HSE06@PBE gives GaAlO3 [Cm, monoclinic] a computed smallest direct gap of 5.188 eV. As measured, GaAlO3 (alloy, R-3c) has a band gap of 6.45 eV (film, XPS energy-loss onset).

WC predicts that CoPd3 [P4/mmm] (at 4 GPa) has a net magnetic moment of 0.70 μB/atom. As measured, CoPd3 (phase not stated) at ambient pressure has a saturation moment per atom of 0.85 μB (extrapolated to 0 K and infinite field, magnetic induction).

DFT (PBEsol) gives LiZr2S4 [C2/m, monoclinic] (-2.4% biaxial strain in the (100) plane) a computed band gap of 0.00 eV.

PET-OMAD-S (machine-learned potential) predicts that TiWGe [P-62m, hexagonal] (at 6 GPa) has a volume of 14.9 Å³/atom.

DFT (PBE) gives LiMnO2 [R3m] (remark: not the ground state) a density of states within about 0.2 eV of the Fermi level of 0.666 states/eV per atom, a mean Fermi velocity of 1.403 10⁵ m/s, a spin polarisation near the Fermi level of 89.19 % and a largest spin moment on one atom of 3.341 μB. Experiment gives LiMnO2 (Pmmn) an ordered moment of 3.69 μB (for Mn, at 11 K, by neutron diffraction, on a powder).

PBE+D4 gives Na3As-type rubidium arsenide [P63/mmc, hexagonal] (remark: doubtful) a density of states within about 0.2 eV of the Fermi level of 0.090 states/eV per atom.

DFT (PBEsol) predicts that Ga2AlP3 [I-4m2, tetragonal] (-1% biaxial strain in the (110) plane) has a volume of 20.0 Å³/atom.

rev-vdW-DF2 gives SnCdSeTe [Pm, monoclinic] a density of states within about 0.2 eV of the Fermi level of 0.197 states/eV per atom.